Computed values

Crystal & Symmetry & Method & Birefringence & Refractive index & measured \\
\hline
β-CuSCN & P6$_3$mc, no. 186 & r2SCAN, of the electrons alone & 0.580 & 2.161 & - \\
RbGeCl$_3$ & R3c, no. 161 & r2SCAN, of the electrons alone, at long wavelengths & 0.091 & 1.823 & - \\
RhTeCl & C2/m, no. 12 & r2SCAN, of the electrons alone & 0.778 & 3.114 & - \\
Cs2Pb3Te3Cl2 & I4/mmm & r2SCAN, of the electrons alone, at long wavelengths & 1.581 & 3.343 & - \\
GePSeS$_2$ & P2$_1$/c, no. 14 & r2SCAN, of the electrons alone, at long wavelengths & 0.328 & 2.685 & - \\
Be(N$_3$)Br & P2/c, no. 13 & r2SCAN, of the electrons alone, at long wavelengths & 0.261 & 1.755 & - \\
Y$_2$AsO$_4$(N$_3$) & C2, no. 5 & r2SCAN, of the electrons alone, at long wavelengths & 0.205 & 1.891 & - \\
barium tin iodide (BaSn$_3$I$_8$) & R$\bar{3}$m, no. 166 & r2SCAN, of the electrons alone & 0.378 & 2.348 & - \\
sodium gold selenide (NaAuSe) & Cmcm, no. 63 & r2SCAN, of the electrons alone, at long wavelengths & 0.538 & 2.431 & - \\
copper indium iodide (CuIn$_3$I$_4$) & I$\bar{4}$3m, no. 217 & r2SCAN, of the electrons alone & 0.000 & 2.772 & - \\
β-GaTe & - & r2SCAN, of the electrons alone, at long wavelengths & 0.413 & 2.900 & - \\
Rb2GeF6 & P-3m1 & HSE06, of the electrons alone, at long wavelengths & 0.015 & 1.407 & Rb2GeF6 (phase not stated): refractive index = 1.3961 (at 589 nm, middle principal value) \\
antiperovskite Mg$_3$AsN & Pm$\bar{3}$m, no. 221 & r2SCAN, of the electrons alone & 0.000 & 2.927 & - \\
ordered Sn$_{0.5}$Ge$_{0.5}$Te & Cm, no. 8 & r2SCAN, of the electrons alone, at long wavelengths & 0.529 & 6.280 & - \\
La$_2$GeI$_2$ & P$\bar{3}$m1, no. 164 & r2SCAN, of the electrons alone, at long wavelengths & 1.275 & 3.236 & - \\
sodium aluminum arsenide (Na$_3$AlAs$_2$) & Ibam, no. 72 & r2SCAN, of the electrons alone, at long wavelengths & 0.245 & 2.540 & - \\
K2NiS2 & Immm & r2SCAN, of the electrons alone, at long wavelengths & 0.846 & 2.263 & - \\
sodium bismuth titanium oxide (NaBiTi$_2$O$_6$) & R3, no. 146 & HSE06, of the electrons alone, at long wavelengths & 0.205 & 2.308 & NaBiTi2O6 (alloy, R3c): refractive index = 2.321 (film, transmission fringes) \\
rubidium gold sulfide (RbAuS$_2$) & P4/mbm, no. 127 & r2SCAN, of the electrons alone, at long wavelengths & 1.032 & 2.419 & - \\
Li$_2$Br$_3$(ClO$_4$) & P2, no. 3 & r2SCAN, of the electrons alone & 0.434 & 1.675 & - \\
CaCN$_2$ & R$\bar{3}$m, no. 166 & r2SCAN, of the electrons alone, at long wavelengths & 0.468 & 1.796 & - \\
NaAs4O6Br & P6/mmm & r2SCAN, of the electrons alone, at long wavelengths & 0.342 & 1.937 & - \\
KSeCN & P-1 & r2SCAN, of the electrons alone, at long wavelengths & 0.380 & 1.675 & - \\
BiTeI & Pnma, no. 62 & r2SCAN, of the electrons alone, at long wavelengths & 0.610 & 3.209 & - \\
lithium platinum nitride (Li$_2$PtN$_2$) & P$\bar{3}$m1, no. 164 & r2SCAN, of the electrons alone, at long wavelengths & 1.051 & 3.090 & - \\
lead tin fluoride (Pb$_2$SnF$_6$) & P2/c, no. 13 & r2SCAN, of the electrons alone, at long wavelengths & 0.039 & 1.854 & - \\
K$_3$ReO$_2$(CN)$_4$ & P$\bar{1}$, no. 2 & r2SCAN, of the electrons alone, at long wavelengths & 0.113 & 1.598 & - \\
cesium aluminum sulfide (CsAlS$_2$) & C2/c, no. 15 & r2SCAN, of the electrons alone, at long wavelengths & 0.136 & 1.833 & - \\
Hf(BO$_3$)F & Pmma, no. 51 & HSE06, of the electrons alone, at long wavelengths & 0.285 & 1.659 & - \\
Ra2SrBr6 & P-6 & r2SCAN, of the electrons alone & 0.012 & 1.852 & - \\
rock-salt LiCl & Fm-3m & r2SCAN, of the electrons alone, at long wavelengths & 0.000 & 1.690 & refractive index = 1.662 (at 589 nm, 298 K) \\
Ba$_2$B$_3$S$_6$Br & P$\bar{1}$, no. 2 & HSE06, of the electrons alone, at long wavelengths & 0.318 & 1.932 & - \\